{"compound": "TaCu", "space_group": "P-6m2", "method": "DFT (LDA)", "θD from elastic constants [K]": 268.4}
{"compound": "monoclinic B3AlP2As2", "space_group": "Cm, monoclinic", "method": "DFT-PBEsol", "remark": "doubtful", "θD from elastic constants [K]": 608.3}
{"compound": "NiAs-type PtSb", "space_group": "P63/mmc", "system": "started as P63/mmc", "method": "DFT-PBEsol", "θD from elastic constants [K]": 204.6}
{"compound": "InGa2AsSb2", "space_group": "Cm", "method": "MACE-MPA-0+D3(BJ) (machine-learned potential)", "θD from elastic constants [K]": 219.0}
{"compound": "cubic PbTiO3", "space_group": "Pm-3m", "system": "started as Pmmm", "method": "MACE-MPA-0 (machine-learned potential)", "θD from elastic constants [K]": 476.2, "experiment": "PbTiO3 (P4mm): Debye temperature = 337 K (polycrystal, calorimetric, specific heat)"}
{"compound": "rhombohedral Y2CN", "space_group": "R-3m, rhombohedral", "method": "DFT-PBE", "θD from elastic constants [K]": 487.4}
{"compound": "Al3P2As", "space_group": "Imm2", "method": "PET-OMAD-S+D3(BJ) (machine-learned potential)", "θD from elastic constants [K]": 445.8}
{"compound": "Ag2Te", "space_group": "Cmce", "method": "SevenNet-0 (machine-learned potential)", "θD from elastic constants [K]": 118.4, "experiment": "Ag2Te (α, monoclinic, P21/c): Debye temperature = 150 K (80 K)"}